First-principles data

[rSCAN] Nb₄TaP₅ (C2/m, monoclinic): calculated band gap = 0.00 eV
[HSE06@PBE] AlIn₅P₄As₂ (P3m1, trigonal), (0001) in-plane biaxial strain of -3%: calculated band gap = 1.06 eV
[GGA-PBE] Ti₃ZrSi₂Ge₂ (Pm, monoclinic), at 4 gigapascals: calculated band gap = 0.00 eV
[GGA-PBEsol] PbSe (lead monoselenide), freestanding sheet, both in-plane lattice constants changed by -1.2%: calculated band gap = 1.06 eV
[TASK] GaIn₂P₃ (I4̄m2, tetragonal), (110) in-plane biaxial strain of -2%: calculated band gap = 1.95 eV
[GGA-PBEsol] Ru₂GeSi (P2₁, monoclinic): calculated band gap = 0.15 eV [experimental value: RuSi0.5Ge0.5 (alloy, P213): band gap 0.2 eV (electrical transport)]
[r²SCAN] Ru₄GeSi₃ (R3, rhombohedral), (0001) in-plane biaxial strain of +3%: calculated band gap = 0.16 eV
[PBE0@PBE] AlGaSb₂ (Cm, monoclinic): calculated band gap = 1.54 eV
[GW (G0W0@PBEsol)] MgAgAs-type hafnium nickel stannide, [111] axis strained uniaxially by -3%: calculated band gap = 0.63 eV [experimental value: HfNiSn (half-Heusler, F-43m): band gap 0.22 eV (approximate, undoped)]
[HSE] FeLiN (P6₃mc, hexagonal), [0001] axis strained uniaxially by +0.75%: calculated band gap = 0.95 eV
[r²SCAN] In₃As₂Sb (Imm2, orthorhombic), [100] axis strained uniaxially by -3%: calculated band gap = 0.00 eV
[GGA-PBE] AlHf₄N₃ (P6₃/mmc, hexagonal), (0001) in-plane biaxial strain of +1.5%, no out-of-plane cell relaxation: calculated band gap = 0.00 eV